{"compound": "orthorhombic Nb3Ru5Ni4", "space_group": "Pmmm, #47", "system": "-3% (100) biaxial strain", "method": "r2SCAN+rVV10+SOC", "calculated band gap [eV]": 0.0}
{"compound": "Sb4TeSe3I4", "space_group": "P3m1", "method": "DFT-LDA", "lowest optical-branch frequency at the BZ center (negative for an imaginary mode) [1/cm]": 53.05}
{"compound": "rhombohedral Sc4CoCu2Ga", "space_group": "R-3m, #166", "method": "DFT (r2SCAN)", "DOS within ~0.2 eV of EF [states/eV per atom]": 0.589}
{"compound": "L21 ZrNi2Sn", "method": "DFT (PBEsol)", "mean atomic volume [Å³/atom]": 15, "expt.": "volume 15.45 Å³/atom (diffraction)"}
{"compound": "tetragonal CoAg2AuIn2", "space_group": "P-4m2, #115", "system": "at the lattice parameters of CoPd2AuIn2", "method": "DFT-LDA", "DOS within ~0.2 eV of EF [states/eV per atom]": 0.437}
{"compound": "RuCo4Al5", "space_group": "P4/mmm", "method": "DFT (r2SCAN)", "calculated band gap [eV]": 0.0}
{"compound": "trigonal Ba2CoZnO2S2", "space_group": "P3m1, #156", "system": "+2.4% (0001) biaxial strain", "method": "DFT (PBEsol)", "magnetic moment [μB per atom]": 0.4}
{"compound": "FeB-type MnB", "space_group": "Pnma", "system": "+1.5% uniaxial strain along [010]", "method": "DFT (PBEsol)", "calculated band gap [eV]": 0.0, "expt.": "unstrained MnB (Pnma): band gap 0 eV (a metal, no gap)"}
{"compound": "MnIr3O8", "space_group": "R-3m", "method": "GAM", "remark": "doubtful", "magnetic moment [μB per atom]": 0.0}
{"compound": "monoclinic KSbF4", "space_group": "C2, #5", "method": "DFT (PBEsol)", "remark": "doubtful: two programs disagree under PBEsol", "effective mass of electrons [m_e]": 1.63}
{"compound": "Mo2VReS8", "space_group": "Imm2", "system": "+2.4% biaxial strain in the (010) plane", "method": "hybrid DFT (HSE06)", "calculated direct gap Eg,dir [eV]": 1.435}
{"compound": "monoclinic Cu2Tl2SiGeSe8", "space_group": "C2, #5", "method": "hybrid DFT (HSE06)", "calculated band gap [eV]": 1.2}